Simulation summary

Q: What does G0W0+BSE give for trigonal ScAlN2 (scandium aluminum nitride) in P3m1?
A: The binding energy Eb of the lowest-energy direct exciton is 0.325 eV and the 589 nm refractive index with excitonic contributions included is 2.523.

Task: estimate the PBEsol result for tetragonal IrPt4 intermetallic in I4/m (-1% uniaxial strain parallel to [110]) (remark: without LO-TO splitting).
Answer: highest optical phonon frequency at Γ 184 cm⁻¹

Q: What does TASK give for monoclinic BaBi2S2O4 in C2 (remark: doubtful)?
A: The reciprocal of the direction-averaged inverse hole effective mass is 2.118 m₀.

Task: estimate the MS2 result for trigonal CaAl2Si2O8 in P-3 (remark: doubtful: it includes the strain energy of another functional's geometry).
Answer: ΔHf -3.16 eV atom⁻¹
Measurements on CaAl2Si2O8 (anorthite, P-1) find a formation enthalpy of -1009.3 kcal/mol (298 K).

Q: What does r²SCAN give for wurtzite CdSe in P63mc (+1.6% biaxial strain in the (11-20) plane)?
A: The calculated energy band gap is 0.95 eV.
Experimentally, unstrained CdSe (P63mc) has a band gap of 1.7 eV (300 K).

Q: What does WC give for tetragonal Ir3CuAl4 intermetallic in P4/mmm (using the Co3CuAl4 cell parameters)?
A: The calculated energy band gap is 0.00 eV.

Task: estimate the r²SCAN+rVV10 result for Hf2TiMnAl3 in P6mm (remark: doubtful).
Answer: total magnetic moment per atom 0.31 μB per atom

Q: What does PET-OMAD-S (machine-learned potential) give for tetragonal Na2AlGaSe4 (sodium aluminum gallium selenide) in I-4?
A: The mean atomic volume is 25.9 A^3/atom.

Task: estimate the PBEsol+SOC result for tetragonal Fe6ZnGe (iron zinc germanide) in P4/mmm (biaxially strained by -1.6% in the (001) plane).
Answer: electronic density of states near the Fermi level (within about 0.2 eV) 0.548 states/eV per atom, highest spin magnetic moment among all atomic sites 2.430 μ_B and maximum magnitude of the site-projected orbital moment 0.064 μ_B

Task: estimate the TASK result for cubic Pt3Rh intermetallic in Pm-3m (using the Mn3Rh cell parameters).
Answer: electronic density of states near the Fermi level (within about 0.2 eV) 1.095 states/eV per atom and Fermi-surface average of vF 5.575 10⁵ m/s

Q: What does r²SCAN give for chalcopyrite BeGeN2?
A: The mean atomic volume is 9.2 A^3/atom.

Task: estimate the vdW-DF-C09 result for tetragonal PdAu2In intermetallic in P4/mmm.
Answer: electronic density of states near the Fermi level (within about 0.2 eV) 0.426 states/eV per atom and Fermi-surface average of vF 7.108 10⁵ m/s

Q: What does HSE06 give for famatinite Cu3SbS4 in I-42m (remark: doubtful)?
A: The calculated energy band gap is 0.82 eV.
In the lab, Cu3SbS4 (I-42m) shows a band gap of 0.74 eV (famatinite, 298 K).

Task: estimate the r²SCAN result for tetragonal Cs2NaAsBr2Cl4 in I4/mmm.
Answer: low-frequency dielectric constant 10.7

Task: estimate the PET-OMat-S (machine-learned potential) result for rhombohedral Ga7P3As2Sb2 in R3m.
Answer: ΔHf -0.26 eV atom⁻¹

Q: What does sX-LDA give for trigonal Hf4Se3S5 in P3m1?
A: The calculated energy band gap is 1.07 eV.

Task: estimate the Stillinger-Weber (force field) result for tetragonal Zn5S4Te in I-4.
Answer: mean atomic volume 21.6 A^3/atom

Task: estimate the r²SCAN result for cubic Ti3Rh intermetallic in Fm-3m (remark: not the ground state).
Answer: density 6.499 g/cc, average nearest-neighbour interatomic distance 2.735 Å, cell parameter a 6.316 Å and Ti-site bond length averaged over the 8 nearest neighbours 2.735 Å

Task: estimate the PBEsol result for tetragonal Hf3CO2 in I4/mmm (remark: doubtful: two programs disagree under PBEsol).
Answer: free-carrier plasma energy averaged over all directions 7.138 eV, free-carrier plasma energy in the c direction 5.440 eV, orientation-averaged ρλ product 7.737 10⁻¹⁶ Ω m², ρλ perpendicular to the c-axis 6.731 10⁻¹⁶ Ω m² and (ρλ)_c 11.04 10⁻¹⁶ Ω m²

Q: What does r²SCAN+D3(BJ) give for monoclinic As4Se3SCl4 in Cm?
A: The mean atomic volume is 24.9 A^3/atom.

Task: estimate the rSCAN result for hexagonal MoGaB4 (molybdenum gallium boride) in P6/mmm.
Answer: mean atomic volume 9.4 A^3/atom

Task: estimate the vdW-DF2 result for cubic Li6NO5I in F-43m (remark: without LO-TO splitting).
Answer: highest optical phonon frequency at Γ 803 cm⁻¹

Task: estimate the r²SCAN result for RuPt in P-6m2.
Answer: mean atomic volume 14.4 A^3/atom

Q: What does MS2 give for hexagonal KCuSe (potassium copper selenide) in P-6m2 (remark: doubtful: it includes the strain energy of another functional's geometry)?
A: The ΔHf is -0.65 eV atom⁻¹.

Task: estimate the PBEsol result for trigonal BaZn2P2 (barium zinc phosphide) in P-3m1.
Answer: mean atomic volume 21.4 A^3/atom
Measurements on BaZn2P2 (I4/mmm) find a volume of 21.37 Å³/atom (diffraction).

Task: estimate the MACE-MPA-0 (machine-learned potential) result for orthorhombic Pt2B (platinum boride) in Pnnm.
Answer: mean atomic volume 13.4 A^3/atom

Q: What does HSE06 give for monoclinic CsTlK2I4 (cesium thallium potassium iodide) in P2/m?
A: The calculated direct band gap is 4.324 eV.

Q: What does r²SCAN give for monoclinic Ag2BiAsO6 in C2?
A: The mean atomic volume is 13.7 A^3/atom.

Task: estimate the PBEsol result for orthorhombic YSc2InN4 (yttrium scandium indium nitride) in Pmmm (biaxially strained by +1.5% in the (010) plane).
Answer: mean atomic volume 12.6 A^3/atom

Task: estimate the r²SCAN result for monoclinic GaAl2NP2 in Cm.
Answer: cell parameter a 12.02 Å, unit-cell edge length b 3.589 Å, cell length c 5.062 Å, density 3.341 g/cc, average nearest-neighbour interatomic distance 2.075 Å and cell angle beta (conventional cell) 114.7 degrees

Q: What does PBEsol give for monoclinic NaLi2N9 (sodium lithium nitride) in C2/m (remark: doubtful)?
A: The reciprocal of the direction-averaged inverse hole effective mass is 2.081 m₀.

Q: What does LDA give for trigonal Ba3HfZrTiO9 in P3m1?
A: The mean atomic volume is 13.5 A^3/atom.